Crystal & Symmetry & expt. & Method & Result \\
\hline
YNb3S6 & R32 & - & HSE06 & calculated least direct gap 1.45 eV \\
Na2VO2N & C2/c & - & HSE06 & calculated least direct gap 2.98 eV \\
Sn3PI3 & R3m & - & HSE06 & calculated least direct gap 1.22 eV \\
KGaSnO4 & C2/m & - & r2SCAN & calculated least direct gap 3.59 eV \\
half-Heusler ZrPdSn & - & - & HSE06 & calculated least direct gap 1.45 eV \\
Li2CdS2 & P-3m1 & - & HSE06 & calculated least direct gap 3.80 eV \\
Mn2ThSe4 & I422 & - & HSE06 & calculated least direct gap 1.92 eV \\
MnSe2 & Pnnm & - & HSE06 & calculated least direct gap 0.68 eV \\
Ca(OH)F & P213 & - & PBE0 & calculated least direct gap 8.10 eV; density 2.72 g/cm³ \\
NaB5C & Pnma & - & HSE06 & calculated least direct gap 2.31 eV \\
hexagonal barium diiodide & - & - & HSE06 & calculated least direct gap 3.96 eV \\
La4Bi2O6(SO4)Se2 & P1 & - & r2SCAN & calculated least direct gap 0.98 eV \\
LiSiBO4 & I-4 & - & r2SCAN+rVV10 & calculated least direct gap 7.90 eV \\
Cd2OBr2 & P3m1 & - & HSE06 & calculated least direct gap 1.71 eV \\
potassium trichloride & P2_1/c & - & r2SCAN+rVV10 & calculated least direct gap 2.97 eV \\
SrCuSeF & P4/nmm & SrCuSeF (P4/nmm): optical gap 2.8 eV (at an unstated temperature, by optical transmission, on a film) & HSE06 & calculated least direct gap 2.42 eV; density 5.62 g/cm³; energy above competing phases -32 meV/atom \\
BaMg2F6 & P4/mmm & - & HSE06 & calculated least direct gap 9.74 eV \\
CsScO2 & R3m & - & r2SCAN & calculated least direct gap 3.78 eV \\
Li2HgCl4 & I-42m & - & PBEsol & calculated least direct gap 3.00 eV \\
LuAlB2O6 & C2/c & - & PBE0 & calculated least direct gap 8.93 eV; density 6.29 g/cm³ \\
RuSb2Te & P2_1/c & RuSb2Te (skutterudite, Im-3): band gap 1.2 eV & r2SCAN+rVV10 & calculated least direct gap 0.34 eV \\
Mo2CCl2 & P-3m1 & - & HSE06 & calculated least direct gap 1.48 eV \\
CaSnSiO5 & C2/c & density 4.3 g/cm³ (malayaite) & HSE06 & calculated least direct gap 5.46 eV; density 4.51 g/cm³; energy above competing phases 3 meV/atom \\
KBaAlF6 & P6_3mc & - & r2SCAN & calculated least direct gap 8.68 eV \\
thallium bismuth disulfide & P6_3/mmc & TlBiS2 (R-3m): band gap 0.4 eV & HSE06 & calculated least direct gap 1.08 eV \\
lithium aluminum tetrafluoride & F-43m & - & PBE0 & calculated least direct gap 10.03 eV; density 1.35 g/cm³ \\
Ba2CaTeO6 & Fm-3m & - & HSE06 & calculated least direct gap 5.22 eV \\
YSeCl & Pnma & - & HSE06 & calculated least direct gap 3.89 eV \\
InGaS2 & I4/mcm & - & HSE06 & calculated least direct gap 0.48 eV \\
TlTaBr6Cl2 & P-1 & - & HSE06 & calculated least direct gap 2.60 eV; calculated band gap with spin-orbit coupling 2.42 eV \\
Bi2ICl & Cm & - & HSE06 & calculated least direct gap 0.83 eV \\
BiCuO2 & P21/m & - & HSE06 & calculated least direct gap 2.24 eV \\